DFT results

According to DFT-PBEsol, BaSrZrTiO6 [F-43m] has a calculated electronic band gap of 2.4 eV.
According to HSE06@PBE, a sheet of Bi3Sb3SeS2Te6 has a calculated electronic band gap of 1.2 eV.
At the rSCAN level, a slab model of the (110) surface of AlAs (about 10 Å thick, with nitrogen in place of the outermost arsenic) shows a calculated electronic band gap of 0.0 eV.
According to DFT (r2SCAN), Sb2SSeTe [P21/m, no. 11] (remark: doubtful: the gap is so narrow that the bands may be crossed or inverted) has a calculated electronic band gap of 0.1 eV.
According to rSCAN, 2H-MoTe2 has a calculated electronic band gap of 0.8 eV. Experiment gives it a band gap of 0.83 eV (2H hexagonal).
According to HSE06@PBE, WSSe [R3m, no. 160] has a calculated electronic band gap of 1.3 eV. Measurements on WSSe (R3m) find an optical gap of 1.77 eV (film, 1 layer, 295 K, micro-photoluminescence peak).
At the DFT (r2SCAN) level, ordered In0.8Al0.2P0.6Sb0.4 [R3m, no. 160] shows a calculated electronic band gap of 0.0 eV.
At the DFT (LDA) level, Mg4ZnO5 [C2/m] shows a calculated electronic band gap of 3.3 eV.